Computed values

r²SCAN predicts that lanarkite-type Pb2MoO5 has a mean atomic volume of 17.5 Å3/atom. Measurements on it find a volume of 16.98 Å³/atom (diffraction). r²SCAN predicts that Ti8N8Te (Cmmm) (NSP calculation) has an enthalpy of formation of -1.73 eV atom⁻¹. r2SCAN+rVV10 predicts that greenockite (CdS) has a weighted surface energy γ̄ (Wulff shape) of 0.63 J/m^2 and a flatness of the Wulff polyhedron of 1. r2SCAN+D4 gives Ta2Nb11Te26 (C2/c) an enthalpy of formation of -0.51 eV atom⁻¹.